- cubic cadmium(II) fluoride: WC calculated smallest direct gap 3.522 eV [expt.: smallest direct gap 8.4 eV]
- HfNb4C5 (R-3m): PET-OMat-S (machine-learned potential) C44 188.0 GPa
- ζ-Mn2N (Pbcn), -1.2% uniaxial strain along [001]: PET-OMat-S (machine-learned potential) average volume per atom 9.7 Å3/atom
- In4S5Se (C2), +1% strain along the [100] axis, no transverse cell relaxation: PET-OMAD-S (machine-learned potential) elastic strain energy 0.800 meV atom⁻¹, σ_uniaxial (tensile > 0) 1.121 GPa
- WS2 (P63/mmc), +0.75% uniaxial strain along [1-100]: PBE+D3(BJ) min. optical phonon freq. at Γ (imag. as negative) 29.67 cm⁻¹, orientationally averaged electronic relative permittivity εr,∞ 11.64, mean long-wavelength refractive index 3.412 [expt.: unstrained WS2 (3R, R3m): electronic permittivity 6.8 (along c, 77 K, derived from reflectance at 0.83 um, liquid-nitrogen temperature); unstrained WS2 (P63/mmc): refractive index 3.75 (at 1550 nm, in the basal plane, spectroscopic ellipsometry)]
- MgSnO2 (Imma): PBE+D3(BJ) longest center-to-vertex distance in the Mg coordination polyhedron 2.002 Å
- Bi2RuAlO6 (P4/mmm), lattice parameters set to Bi2RuTiO6 values: PBEsol average nearest-neighbor distance 2.095 Å, ⟨dNN⟩ (Al site, 6-fold coordination) 1.926 Å
- ScSr2TaO6 (Pmm2): LDA calculated E_gap 1.34 eV
- Ca2TiSnO6 (P4/mmm), at 3 GPa: rigid-ion Morse (force field) average volume per atom 12.0 Å3/atom
- ZrSiN2O (P21): PBE K0 86 GPa
- LuAgSSe (I41md): r2SCAN+D3(BJ) harmonic mean of the directional hole effective masses 0.525 m0
- Chevrel-phase LiMo6Se8: r2SCAN (remark: doubtful: it includes the strain energy of another functional's geometry) ΔHf -0.68 eV atom⁻¹
- vanadia (V2O5) (I4/mmm): WC electronic density of states near the Fermi level (within about 0.2 eV) 0.299 states/eV per atom
- TaCo3 (Pm-3m), lattice parameters set to TaRu3 values: MACE-MPA-0 (machine-learned potential) K0 66 GPa
- Be2Ta (Fd-3m), external pressure of 9 GPa: r2SCAN K0 204 GPa
- PbSi5C6 (P31m): PBE low-frequency dielectric constant 12.6
- Sn2Sc2SeTe4 (Cm): PBE electron band mass 0.91 m0
- hcp Ta (P63/mmc): PBE average volume per atom 18.7 Å3/atom [expt.: Ta (P-421m): volume 18.34 Å³/atom (diffraction)]
- SnGe2C3 (Cc), P1 configuration: PBEsol harmonic mean of the directional hole effective masses 0.310 m0, Hill shear modulus 124.4 GPa, Young's modulus (Voigt–Reuss–Hill average) 298.5 GPa, Γ-point frequency of the computational cell's topmost phonon branch 730.9 cm⁻¹, ΔE vs. Imm2 order -1.837 meV atom⁻¹
- Ba2NbPbO6 (P4/mmm): MACE-MPA-0 (machine-learned potential) min. optical phonon freq. at Γ (imag. as negative) -237.8 cm⁻¹
- InAlO3 (R-3c): PBE harmonic mean of the directional hole effective masses 4.857 m0
- BiNbAs2Cl2 (P-6m2): PBE+D3(BJ) unit-cell edge length a 3.161 Å, c-axis length 14.98 Å, mass density 6.693 g cm⁻³, average nearest-neighbor distance 2.850 Å
- WMo3S7Te (P3m1), under biaxial strain of +1% in the (0001) plane: MACE-MPA-0+D3(BJ) (machine-learned potential) average volume per atom 18.7 Å3/atom
- stannite CZGS (I-42m), lattice parameters set to Cu2ZnSnS4 values: PBEsol K0 62 GPa